Relaxed structures from a DFT study of Ag on Ga's site in GaAs (F-43m)

They can include metastable forms and reference structures, such as a clean host or a free molecule. Learned potentials proposed many of the starting structures, and made any amorphous part.

A periodic cell (64 As and 64 Ga atoms), relaxed in r2SCAN:
128
Lattice="-11.336 0 11.336 0 11.336 11.336 -11.336 11.336 0" pbc="T T T"
Ga 0 0 0
Ga -2.834 2.834 0
Ga -5.668 5.668 0
Ga -8.502 8.502 0
Ga -2.834 0 2.834
Ga -5.668 2.834 2.834
Ga 0 2.834 2.834
Ga -8.502 5.668 2.834
Ga -2.834 5.668 2.834
Ga -11.336 8.502 2.834
Ga -5.668 8.502 2.834
Ga -8.502 11.336 2.834
As -4.251 4.251 4.251
As -7.085 7.085 4.251
As -9.919 9.919 4.251
As -12.753 12.753 4.251
Ga -5.668 0 5.668
Ga -8.502 2.834 5.668
Ga -2.834 2.834 5.668
Ga -11.336 5.668 5.668
Ga -5.668 5.668 5.668
Ga 0 5.668 5.668
Ga -14.17 8.502 5.668
Ga -8.502 8.502 5.668
Ga -2.834 8.502 5.668
Ga -11.336 11.336 5.668
Ga -5.668 11.336 5.668
Ga -8.502 14.17 5.668
As -7.085 4.251 7.085
As -9.919 7.085 7.085
As -4.251 7.085 7.085
As -12.753 9.919 7.085
As -7.085 9.919 7.085
As -15.587 12.753 7.085
As -9.919 12.753 7.085
As -12.753 15.587 7.085
Ga -8.502 0 8.502
Ga -11.336 2.834 8.502
Ga -5.668 2.834 8.502
Ga -14.17 5.668 8.502
Ga -8.502 5.668 8.502
Ga -2.834 5.668 8.502
Ga -17.004 8.502 8.502
Ga -11.336 8.502 8.502
Ga -5.668 8.502 8.502
Ga 0 8.502 8.502
Ga -14.17 11.336 8.502
Ga -8.502 11.336 8.502
Ga -2.834 11.336 8.502
Ga -11.336 14.17 8.502
Ga -5.668 14.17 8.502
Ga -8.502 17.004 8.502
As -9.919 4.251 9.919
As -12.753 7.085 9.919
As -7.085 7.085 9.919
As -15.587 9.919 9.919
As -9.919 9.919 9.919
As -4.251 9.919 9.919
As -18.421 12.753 9.919
As -12.753 12.753 9.919
As -7.085 12.753 9.919
As -15.587 15.587 9.919
As -9.919 15.587 9.919
As -12.753 18.421 9.919
Ga -8.502 2.834 11.336
Ga -11.336 5.668 11.336
Ga -5.668 5.668 11.336
Ga -14.17 8.502 11.336
Ga -8.502 8.502 11.336
Ga -2.834 8.502 11.336
Ga -17.004 11.336 11.336
Ga -11.336 11.336 11.336
Ga -5.668 11.336 11.336
Ga -14.17 14.17 11.336
Ga -8.502 14.17 11.336
Ga -11.336 17.004 11.336
As -12.753 4.251 12.753
As -15.587 7.085 12.753
As -9.919 7.085 12.753
As -18.421 9.919 12.753
As -12.753 9.919 12.753
As -7.085 9.919 12.753
As -21.255 12.753 12.753
As -15.587 12.753 12.753
As -9.919 12.753 12.753
As -4.251 12.753 12.753
As -18.421 15.587 12.753
As -12.753 15.587 12.753
As -7.085 15.587 12.753
As -15.587 18.421 12.753
As -9.919 18.421 12.753
As -12.753 21.255 12.753
Ga -8.502 5.668 14.17
Ga -11.336 8.502 14.17
Ga -5.668 8.502 14.17
Ga -14.17 11.336 14.17
Ga -8.502 11.336 14.17
Ga -17.004 14.17 14.17
Ga -11.336 14.17 14.17
Ga -14.17 17.004 14.17
As -12.753 7.085 15.587
As -15.587 9.919 15.587
As -9.919 9.919 15.587
As -18.421 12.753 15.587
As -12.753 12.753 15.587
As -7.085 12.753 15.587
As -21.255 15.587 15.587
As -15.587 15.587 15.587
As -9.919 15.587 15.587
As -18.421 18.421 15.587
As -12.753 18.421 15.587
As -15.587 21.255 15.587
Ga -8.502 8.502 17.004
Ga -11.336 11.336 17.004
Ga -14.17 14.17 17.004
Ga -17.004 17.004 17.004
As -12.753 9.919 18.421
As -15.587 12.753 18.421
As -9.919 12.753 18.421
As -18.421 15.587 18.421
As -12.753 15.587 18.421
As -21.255 18.421 18.421
As -15.587 18.421 18.421
As -18.421 21.255 18.421
As -12.753 12.753 21.255
As -15.587 15.587 21.255
As -18.421 18.421 21.255
As -21.255 21.255 21.255

A periodic cell (GaAs), relaxed in HSE06:
{"group": "F-43m", "cell": {"a": 5.668}, "sites": [["As", "4a", 0, 0, 0], ["Ga", "4c", 0.25, 0.25, 0.25]]}

A periodic cell (1 Ag, 27 As and 26 Ga atoms, charge +2), relaxed in HSE06:
54
Lattice="-8.502 0 8.502 0 8.502 8.502 -8.502 8.502 0" pbc="T T T"
Ga -0.027 2.819 2.837
Ga -5.687 2.865 2.824
Ga -2.833 5.637 2.829
Ga -2.881 0.081 2.867
Ga -8.485 5.696 2.853
Ga -5.616 8.468 2.892
As -4.261 4.24 4.248
As -7.083 7.079 4.285
As -9.923 9.919 4.283
Ga -5.646 0.081 5.627
Ga -2.886 8.487 5.625
Ga -2.836 2.868 5.673
Ga -5.683 5.637 5.674
Ga -11.329 5.674 5.682
Ga -8.508 8.5 5.687
Ga -5.688 11.338 5.683
As -7.112 4.216 7.088
As -9.918 7.074 7.095
As -4.295 7.084 7.071
As -12.729 9.916 7.087
As -7.103 9.924 7.092
As -9.918 12.771 7.092
Ag -8.5 0.044 8.511
Ga -5.678 2.815 8.473
Ga -14.163 5.697 8.532
Ga -8.512 5.653 8.5
Ga -2.855 5.707 8.46
Ga -11.325 8.501 8.505
Ga -5.696 8.503 8.497
Ga -2.842 11.312 8.504
Ga -8.509 11.357 8.502
As -9.919 4.215 9.903
As -12.724 7.076 9.928
As -7.107 7.078 9.903
As -9.918 9.925 9.908
As -4.289 9.921 9.91
As -12.765 12.742 9.927
As -7.101 12.773 9.912
As -15.488 9.875 10.033
As -9.999 15.558 10.004
Ga -5.697 5.679 11.315
Ga -8.514 8.503 11.315
Ga -11.33 11.338 11.321
As -9.939 7.085 12.72
As -7.104 9.922 12.722
As -12.758 9.944 12.755
As -15.584 12.743 12.754
As -9.935 12.745 12.75
As -12.762 15.552 12.751
Ga -8.544 5.704 14.152
Ga -8.518 11.315 14.165
As -10.007 9.867 15.499
As -15.512 15.557 15.511
As -12.756 12.742 15.58

A periodic cell (1 Ag, 27 As and 26 Ga atoms, charge +1, net moment 1 μB), relaxed in HSE06:
54
Lattice="-8.502 0 8.502 0 8.502 8.502 -8.502 8.502 0" pbc="T T T"
Ga -5.658 5.663 0.016
Ga -2.847 0.055 2.827
Ga -2.838 5.652 2.822
Ga -8.49 5.659 2.852
Ga -5.654 8.506 2.852
As -4.261 4.24 4.242
As -7.082 7.076 4.256
As -9.914 9.914 4.256
Ga -0.035 5.671 5.64
Ga -5.679 0.055 5.654
Ga -2.845 2.839 5.658
Ga -11.337 5.672 5.67
Ga -5.681 5.652 5.666
Ga -8.504 8.493 5.667
Ga -5.676 11.333 5.662
As -7.108 4.225 7.074
As -9.921 7.077 7.085
As -4.268 7.083 7.062
As -12.752 9.913 7.09
As -7.094 9.916 7.077
As -9.927 12.743 7.077
Ga -5.69 2.828 8.489
Ga -8.512 5.652 8.493
Ga -2.857 5.675 8.464
Ga -11.34 8.493 8.501
Ga -5.681 8.494 8.486
Ga -8.51 11.335 8.495
Ag -8.507 16.991 8.499
As -9.928 4.225 9.9
As -12.751 7.077 9.923
As -7.104 7.08 9.901
As -9.928 9.916 9.91
As -4.267 9.917 9.892
As -12.768 12.738 9.917
As -7.093 12.742 9.912
As -15.538 9.899 9.976
As -9.976 15.499 9.982
Ga -8.51 2.83 11.321
Ga -5.691 5.674 11.313
Ga -8.519 8.495 11.322
Ga -11.344 11.333 11.329
Ga -5.677 11.337 11.328
As -9.943 7.083 12.735
As -12.761 9.918 12.746
As -7.114 9.919 12.736
As -15.588 12.74 12.74
As -9.937 12.743 12.749
As -12.764 15.568 12.743
Ga -11.355 8.526 14.151
Ga -8.545 11.326 14.169
As -9.963 9.892 15.535
As -15.531 15.499 15.525
As -12.756 12.741 15.573
Ga -11.333 11.323 16.969

A periodic cell (1 Ag, 27 As and 26 Ga atoms, net moment 2 μB), relaxed in HSE06:
54
Lattice="-8.502 0 8.502 0 8.502 8.502 -8.502 8.502 0" pbc="T T T"
Ga -2.845 0.037 2.843
Ga -5.671 2.844 2.83
Ga -8.495 5.672 2.852
As -4.251 4.255 4.25
As -7.075 7.087 4.26
As -9.913 9.927 4.261
Ga -5.662 0.038 5.655
Ga -2.832 2.848 5.67
Ga -11.331 5.665 5.674
Ga -5.676 5.657 5.678
Ga -8.499 8.5 5.672
As -7.096 4.228 7.084
As -9.914 7.082 7.09
As -4.258 7.092 7.073
As -12.744 9.926 7.091
As -7.086 9.925 7.088
As -9.916 12.767 7.087
Ag -8.497 0.025 8.508
Ga -14.155 5.674 8.512
Ga -8.503 5.651 8.502
Ga -2.843 5.684 8.487
Ga -11.333 8.5 8.505
Ga -5.67 8.501 8.5
Ga -14.179 11.326 8.508
Ga -8.501 11.348 8.503
As -9.918 4.228 9.91
As -12.744 7.087 9.93
As -7.091 7.084 9.912
As -9.916 9.925 9.918
As -4.256 9.929 9.909
As -12.754 12.752 9.919
As -7.085 12.767 9.92
As -15.518 9.917 9.991
As -9.968 15.536 9.986
Ga -11.326 5.657 11.328
Ga -5.676 5.67 11.327
Ga -8.504 8.501 11.334
Ga -16.993 11.327 11.331
Ga -11.334 11.34 11.338
Ga -14.144 8.511 11.363
As -9.931 7.092 12.746
As -7.095 9.93 12.746
As -12.75 9.93 12.755
As -15.585 12.753 12.753
As -9.919 12.753 12.755
As -12.753 15.581 12.753
Ga -8.514 5.683 14.158
Ga -11.348 8.527 14.157
Ga -14.168 11.34 14.172
Ga -8.537 11.32 14.176
As -9.967 9.912 15.534
As -15.523 15.536 15.535
As -12.75 12.752 15.589
Ga -11.326 11.319 16.973

A periodic cell (1 Ag, 27 As and 26 Ga atoms, charge -1, net moment 1 μB), relaxed in HSE06:
54
Lattice="-8.502 0 8.502 0 8.502 8.502 -8.502 8.502 0" pbc="T T T"
Ag -8.498 8.501 0.004
Ga -2.811 0.004 2.813
Ga -5.666 2.832 2.834
As -7.08 7.09 4.239
As -9.908 9.927 4.241
As -4.252 4.256 4.25
Ga -5.691 0.003 5.689
Ga -2.839 2.832 5.664
Ga -11.335 5.671 5.669
Ga -5.675 5.679 5.673
Ga -8.498 8.502 5.658
As -7.084 4.242 7.086
As -9.916 7.091 7.089
As -4.238 7.089 7.08
As -12.765 9.925 7.096
As -7.081 9.921 7.082
As -9.923 12.749 7.08
Ga -8.501 5.661 8.502
Ga -11.347 8.502 8.506
Ga -5.658 8.501 8.498
Ga -14.183 11.342 8.548
Ga -8.503 11.341 8.501
Ga -11.341 14.165 8.514
As -9.918 4.243 9.919
As -12.767 7.09 9.923
As -7.086 7.09 9.918
As -15.565 9.941 9.946
As -9.922 9.921 9.922
As -4.239 9.924 9.909
As -12.756 12.755 9.925
As -7.081 12.751 9.922
As -9.941 15.511 9.945
Ga -11.333 5.679 11.328
Ga -5.666 5.674 11.336
Ga -8.506 8.502 11.346
Ga -14.18 8.555 11.327
Ga -16.958 11.344 11.326
Ga -11.345 11.339 11.349
Ga -8.517 14.163 11.344
As -15.579 12.755 12.75
As -9.924 7.087 12.764
As -12.75 9.909 12.756
As -7.094 9.926 12.763
As -9.92 12.753 12.761
As -12.751 15.595 12.755
Ga -11.323 8.554 14.181
Ga -14.156 11.34 14.16
Ga -8.547 11.338 14.184
Ga -16.991 14.163 14.161
As -9.935 9.934 15.566
As -12.745 12.754 15.586
As -15.566 15.511 15.561
Ga -11.32 11.337 16.959
Ga -14.166 14.165 16.989

A periodic cell (1 Ag, 27 As and 26 Ga atoms, charge -2), relaxed in HSE06:
54
Lattice="-8.502 0 8.502 0 8.502 8.502 -8.502 8.502 0" pbc="T T T"
As -4.249 4.259 4.249
As -7.091 7.088 4.234
As -9.926 9.923 4.237
Ga -5.675 5.684 5.673
Ga -8.505 8.505 5.654
Ga -11.328 11.343 5.676
As -7.08 4.237 7.083
As -9.92 7.078 7.082
As -4.234 7.085 7.093
As -12.765 9.922 7.079
As -7.082 9.921 7.083
As -9.915 12.778 7.089
Ag -8.502 0.026 8.504
Ga -8.503 5.65 8.502
Ga -11.348 8.504 8.498
Ga -5.655 8.505 8.505
Ga -14.179 11.324 8.548
Ga -8.503 11.351 8.502
Ga -11.323 14.184 8.559
As -9.923 4.235 9.925
As -12.77 7.089 9.912
As -7.082 7.079 9.921
As -15.561 9.948 9.944
As -9.921 9.921 9.922
As -4.236 9.922 9.928
As -12.755 12.747 9.914
As -7.087 12.778 9.915
As -9.943 15.574 9.945
Ga -11.329 5.688 11.328
Ga -8.5 8.503 11.348
Ga -14.186 8.551 11.32
Ga -16.956 11.324 11.327
Ga -5.679 11.341 11.327
Ga -14.166 14.151 11.34
Ga -8.556 14.185 11.321
Ga -11.332 16.952 11.333
Ga -11.349 11.339 11.352
As -9.912 7.088 12.773
As -12.751 9.899 12.755
As -7.078 9.919 12.768
As -15.592 12.748 12.752
As -9.907 12.746 12.756
As -12.752 15.575 12.754
Ga -11.321 8.55 14.188
Ga -14.154 11.339 14.156
Ga -8.548 11.321 14.181
Ga -11.338 14.148 14.165
Ga -16.949 14.185 14.184
Ga -14.172 16.953 14.173
As -9.94 9.943 15.565
As -12.748 12.747 15.597
As -15.562 15.576 15.562
Ga -14.184 14.186 16.947
Ga -11.325 11.321 16.957

A periodic cell (1 Ag, 27 As and 26 Ga atoms), relaxed in HSE06:
54
Lattice="-8.502 0 8.502 0 8.502 8.502 -8.502 8.502 0" pbc="T T T"
Ga -2.8 0.035 2.785
Ga -8.493 5.643 2.85
As -4.261 4.239 4.242
As -7.078 7.083 4.237
As -9.902 9.919 4.232
Ga -0.03 5.642 5.634
Ga -5.723 0.034 5.697
Ga -2.856 2.811 5.651
Ga -11.341 5.682 5.667
Ga -5.679 5.665 5.664
Ga -8.501 8.494 5.654
As -7.095 4.235 7.078
As -9.921 7.09 7.085
As -4.25 7.084 7.063
As -12.779 9.916 7.102
As -7.085 9.915 7.071
As -9.936 12.718 7.068
Ga -5.7 2.841 8.539
Ga -2.856 5.648 8.474
Ga -8.512 5.655 8.493
Ga -11.355 8.493 8.504
Ga -5.668 8.493 8.485
Ga -8.511 11.321 8.494
Ga -5.665 14.151 8.51
Ag -8.507 16.973 8.496
As -9.927 4.234 9.911
As -12.776 7.085 9.925
As -7.101 7.087 9.903
As -15.587 9.912 9.932
As -9.937 9.914 9.918
As -4.245 9.92 9.885
As -7.087 12.722 9.918
As -12.769 12.751 9.919
As -9.939 15.458 9.935
Ga -8.465 2.845 11.312
Ga -11.346 5.666 11.321
Ga -5.68 5.685 11.322
Ga -8.521 8.493 11.333
Ga -14.19 8.552 11.322
Ga -11.357 11.336 11.341
Ga -5.669 11.314 11.335
As -9.944 7.082 12.749
As -12.759 9.901 12.747
As -15.583 12.751 12.738
As -12.76 15.599 12.747
As -7.121 9.921 12.755
As -9.937 12.751 12.754
Ga -11.331 8.55 14.17
Ga -14.164 11.336 14.151
Ga -8.56 11.344 14.181
As -9.933 9.909 15.562
As -12.754 12.751 15.574
As -15.588 15.457 15.553
Ga -11.319 11.339 16.948

A periodic cell (GaAs), relaxed in DD-RSH-CAM:
{"group": "F-43m", "cell": {"a": 5.668}, "sites": [["As", "4a", 0, 0, 0], ["Ga", "4c", 0.25, 0.25, 0.25]]}

A periodic cell (1 Ag, 27 As and 26 Ga atoms, charge +2), relaxed in DD-RSH-CAM:
54
Lattice="-8.502 0 8.502 0 8.502 8.502 -8.502 8.502 0" pbc="T T T"
Ga -0.026 2.817 2.836
Ga -5.688 2.866 2.823
Ga -2.832 5.635 2.828
Ga -2.882 0.081 2.867
Ga -8.484 5.697 2.853
Ga -5.616 8.467 2.892
As -4.261 4.24 4.248
As -7.083 7.078 4.286
As -9.923 9.92 4.284
Ga -5.645 0.081 5.626
Ga -2.885 8.487 5.626
Ga -2.835 2.869 5.674
Ga -5.684 5.635 5.675
Ga -11.329 5.673 5.682
Ga -8.508 8.5 5.686
Ga -5.689 11.34 5.684
As -7.113 4.215 7.088
As -9.918 7.074 7.095
As -4.296 7.084 7.07
As -12.729 9.917 7.087
As -7.104 9.924 7.092
As -9.918 12.773 7.092
Ag -8.497 0.037 8.513
Ga -5.68 2.814 8.473
Ga -14.163 5.697 8.532
Ga -8.512 5.652 8.5
Ga -2.856 5.707 8.46
Ga -11.326 8.501 8.505
Ga -5.696 8.504 8.497
Ga -2.84 11.31 8.503
Ga -8.509 11.358 8.502
As -9.919 4.215 9.902
As -12.723 7.075 9.928
As -7.108 7.078 9.903
As -9.918 9.924 9.908
As -4.29 9.922 9.91
As -12.766 12.742 9.924
As -7.102 12.774 9.911
As -15.486 9.881 10.034
As -10.004 15.556 10.006
Ga -5.698 5.679 11.313
Ga -8.514 8.503 11.316
Ga -11.329 11.34 11.32
As -9.94 7.085 12.718
As -7.104 9.924 12.721
As -12.757 9.947 12.756
As -15.587 12.744 12.753
As -9.933 12.745 12.75
As -12.763 15.551 12.751
Ga -8.544 5.704 14.152
Ga -8.519 11.313 14.167
As -10.006 9.868 15.502
As -15.509 15.555 15.507
As -12.756 12.742 15.582

A periodic cell (1 Ag, 27 As and 26 Ga atoms, charge +1, net moment 1 μB), relaxed in DD-RSH-CAM:
54
Lattice="-8.502 0 8.502 0 8.502 8.502 -8.502 8.502 0" pbc="T T T"
Ga -5.658 5.664 0.016
Ga -2.848 0.056 2.827
Ga -2.838 5.652 2.822
Ga -5.656 8.507 2.85
Ga -8.489 5.66 2.852
As -4.261 4.239 4.242
As -7.081 7.076 4.256
As -9.914 9.915 4.256
Ga -0.036 5.672 5.64
Ga -5.679 0.056 5.653
Ga -2.845 2.839 5.659
Ga -11.337 5.674 5.67
Ga -5.681 5.651 5.667
Ga -8.504 8.493 5.666
Ga -5.676 11.334 5.662
As -7.108 4.224 7.074
As -9.92 7.078 7.086
As -4.269 7.084 7.061
As -12.751 9.914 7.09
As -7.094 9.916 7.078
As -9.927 12.743 7.077
Ga -5.691 2.827 8.49
Ga -8.511 5.652 8.493
Ga -2.857 5.675 8.464
Ga -11.341 8.493 8.502
Ga -5.681 8.495 8.486
Ga -8.51 11.336 8.495
Ag -8.504 16.98 8.502
As -9.928 4.224 9.9
As -12.751 7.077 9.924
As -7.105 7.081 9.9
As -9.928 9.916 9.91
As -4.267 9.918 9.892
As -12.769 12.739 9.915
As -7.093 12.742 9.912
As -15.539 9.902 9.974
As -9.983 15.496 9.986
Ga -8.509 2.829 11.319
Ga -5.691 5.675 11.313
Ga -8.519 8.495 11.323
Ga -11.344 11.334 11.328
Ga -5.677 11.336 11.328
As -9.944 7.083 12.735
As -12.761 9.918 12.746
As -7.114 9.92 12.736
As -15.589 12.74 12.74
As -9.937 12.743 12.749
As -12.764 15.57 12.743
Ga -11.353 8.527 14.152
Ga -8.545 11.325 14.171
As -9.959 9.89 15.54
As -15.526 15.497 15.518
As -12.755 12.741 15.574
Ga -11.331 11.322 16.969

A periodic cell (1 Ag, 27 As and 26 Ga atoms, net moment 2 μB), relaxed in DD-RSH-CAM:
54
Lattice="-8.502 0 8.502 0 8.502 8.502 -8.502 8.502 0" pbc="T T T"
Ga -2.845 0.038 2.843
Ga -5.672 2.844 2.829
Ga -8.494 5.673 2.852
As -4.251 4.255 4.25
As -7.074 7.087 4.261
As -9.913 9.928 4.261
Ga -5.661 0.039 5.655
Ga -2.832 2.849 5.67
Ga -11.33 5.666 5.674
Ga -5.676 5.656 5.678
Ga -8.499 8.5 5.671
As -7.096 4.229 7.083
As -9.913 7.083 7.091
As -4.258 7.092 7.072
As -12.743 9.926 7.09
As -7.086 9.925 7.088
As -9.916 12.767 7.087
Ag -8.495 0.018 8.51
Ga -14.155 5.675 8.513
Ga -8.503 5.651 8.502
Ga -2.843 5.684 8.486
Ga -11.333 8.5 8.505
Ga -5.669 8.501 8.5
Ga -14.18 11.325 8.507
Ga -8.501 11.348 8.503
As -9.918 4.228 9.91
As -12.743 7.087 9.93
As -7.092 7.084 9.912
As -9.916 9.925 9.917
As -4.256 9.93 9.909
As -12.755 12.752 9.918
As -7.085 12.767 9.919
As -15.518 9.921 9.991
As -9.972 15.533 9.989
Ga -11.325 5.657 11.328
Ga -5.676 5.67 11.327
Ga -8.504 8.501 11.334
Ga -16.994 11.327 11.33
Ga -11.334 11.341 11.337
Ga -14.145 8.511 11.362
As -9.931 7.092 12.745
As -7.095 9.932 12.746
As -12.75 9.931 12.756
As -15.587 12.753 12.752
As -9.918 12.753 12.755
As -12.753 15.581 12.753
Ga -8.515 5.683 14.157
Ga -11.347 8.527 14.158
Ga -14.169 11.341 14.172
Ga -8.537 11.319 14.177
As -9.964 9.911 15.537
As -15.52 15.533 15.531
As -12.75 12.752 15.59
Ga -11.325 11.318 16.973

A periodic cell (1 Ag, 27 As and 26 Ga atoms, charge -1, net moment 1 μB), relaxed in DD-RSH-CAM:
54
Lattice="-8.502 0 8.502 0 8.502 8.502 -8.502 8.502 0" pbc="T T T"
Ag -8.498 8.501 0.004
Ga -2.811 0.004 2.813
Ga -5.666 2.832 2.834
As -7.08 7.09 4.239
As -9.908 9.927 4.241
As -4.252 4.256 4.25
Ga -5.691 0.003 5.689
Ga -2.839 2.832 5.664
Ga -11.335 5.671 5.669
Ga -5.675 5.679 5.673
Ga -8.498 8.502 5.658
As -7.084 4.242 7.086
As -9.916 7.091 7.089
As -4.238 7.089 7.08
As -12.765 9.925 7.096
As -7.081 9.921 7.082
As -9.923 12.749 7.08
Ga -8.501 5.661 8.502
Ga -11.347 8.502 8.506
Ga -5.658 8.501 8.498
Ga -14.183 11.342 8.548
Ga -8.503 11.341 8.501
Ga -11.341 14.165 8.514
As -9.918 4.243 9.919
As -12.767 7.09 9.923
As -7.086 7.09 9.918
As -15.565 9.941 9.946
As -9.922 9.921 9.922
As -4.239 9.924 9.909
As -12.756 12.755 9.925
As -7.081 12.751 9.922
As -9.941 15.511 9.945
Ga -11.333 5.679 11.328
Ga -5.666 5.674 11.336
Ga -8.506 8.502 11.346
Ga -14.18 8.555 11.327
Ga -16.958 11.344 11.326
Ga -11.345 11.339 11.349
Ga -8.517 14.163 11.344
As -15.579 12.755 12.75
As -9.924 7.087 12.764
As -12.75 9.909 12.756
As -7.094 9.926 12.763
As -9.92 12.753 12.761
As -12.751 15.595 12.755
Ga -11.323 8.554 14.181
Ga -14.156 11.34 14.16
Ga -8.547 11.338 14.184
Ga -16.991 14.163 14.161
As -9.935 9.934 15.566
As -12.745 12.754 15.586
As -15.566 15.511 15.561
Ga -11.32 11.337 16.959
Ga -14.166 14.165 16.989

A periodic cell (1 Ag, 27 As and 26 Ga atoms, charge -2), relaxed in DD-RSH-CAM:
54
Lattice="-8.502 0 8.502 0 8.502 8.502 -8.502 8.502 0" pbc="T T T"
As -4.249 4.259 4.249
As -7.091 7.088 4.234
As -9.926 9.923 4.237
Ga -5.675 5.684 5.673
Ga -8.505 8.505 5.654
Ga -11.328 11.343 5.676
As -7.08 4.237 7.083
As -9.92 7.078 7.082
As -4.234 7.085 7.093
As -12.765 9.922 7.079
As -7.082 9.921 7.083
As -9.915 12.778 7.089
Ag -8.502 0.026 8.504
Ga -8.503 5.65 8.502
Ga -11.348 8.504 8.498
Ga -5.655 8.505 8.505
Ga -14.179 11.324 8.548
Ga -8.503 11.351 8.502
Ga -11.323 14.184 8.559
As -9.923 4.235 9.925
As -12.77 7.089 9.912
As -7.082 7.079 9.921
As -15.561 9.948 9.944
As -9.921 9.921 9.922
As -4.236 9.922 9.928
As -12.755 12.747 9.914
As -7.087 12.778 9.915
As -9.943 15.574 9.945
Ga -11.329 5.688 11.328
Ga -8.5 8.503 11.348
Ga -14.186 8.551 11.32
Ga -16.956 11.324 11.327
Ga -5.679 11.341 11.327
Ga -14.166 14.151 11.34
Ga -8.556 14.185 11.321
Ga -11.332 16.952 11.333
Ga -11.349 11.339 11.352
As -9.912 7.088 12.773
As -12.751 9.899 12.755
As -7.078 9.919 12.768
As -15.592 12.748 12.752
As -9.907 12.746 12.756
As -12.752 15.575 12.754
Ga -11.321 8.55 14.188
Ga -14.154 11.339 14.156
Ga -8.548 11.321 14.181
Ga -11.338 14.148 14.165
Ga -16.949 14.185 14.184
Ga -14.172 16.953 14.173
As -9.94 9.943 15.565
As -12.748 12.747 15.597
As -15.562 15.576 15.562
Ga -14.184 14.186 16.947
Ga -11.325 11.321 16.957

A periodic cell (1 Ag, 27 As and 26 Ga atoms), relaxed in DD-RSH-CAM:
54
Lattice="-8.502 0 8.502 0 8.502 8.502 -8.502 8.502 0" pbc="T T T"
Ga -2.801 0.037 2.786
Ga -8.491 5.643 2.851
As -4.261 4.238 4.242
As -7.077 7.084 4.237
As -9.901 9.921 4.232
Ga -0.032 5.642 5.633
Ga -5.722 0.036 5.697
Ga -2.856 2.81 5.651
Ga -11.342 5.685 5.666
Ga -5.679 5.665 5.664
Ga -8.501 8.494 5.653
As -7.095 4.234 7.077
As -9.921 7.091 7.085
As -4.25 7.085 7.062
As -12.779 9.917 7.104
As -7.084 9.915 7.07
As -9.937 12.717 7.067
Ga -5.702 2.839 8.54
Ga -2.857 5.649 8.473
Ga -8.512 5.654 8.493
Ga -11.356 8.493 8.504
Ga -5.668 8.493 8.485
Ga -8.511 11.321 8.495
Ga -5.665 14.152 8.511
Ag -8.507 16.959 8.496
As -9.927 4.233 9.911
As -12.776 7.086 9.926
As -7.101 7.088 9.902
As -15.592 9.909 9.927
As -9.937 9.914 9.918
As -4.245 9.921 9.884
As -7.086 12.721 9.919
As -12.77 12.752 9.919
As -9.947 15.456 9.942
Ga -11.346 5.666 11.321
Ga -5.679 5.688 11.323
Ga -8.521 8.493 11.334
Ga -14.192 8.554 11.32
Ga -16.965 11.346 11.31
Ga -11.357 11.336 11.341
Ga -5.668 11.313 11.335
As -9.945 7.083 12.749
As -12.759 9.899 12.748
As -15.583 12.752 12.737
As -12.76 15.605 12.747
As -7.123 9.922 12.755
As -9.938 12.752 12.754
Ga -11.329 8.552 14.173
Ga -14.164 11.336 14.151
Ga -8.562 11.342 14.183
As -15.58 15.455 15.546
As -9.929 9.906 15.567
As -12.753 12.752 15.574
Ga -11.318 11.338 16.947
